Experiment gives NbO2 (distorted rutile, body-centred tetragonal, I41/a) a band gap of 0.88 eV (film, resistance versus temperature). At the HSE03 level, NbO₂ [I4₁/a] shows a computed E_gap of 0.93 eV.

According to PET-OMat-S (machine-learned potential), MoCrGe2S2 [P2/m] (+1.5% biaxial strain in the (001) plane) has a mean atomic volume of 18.0 Å3/atom.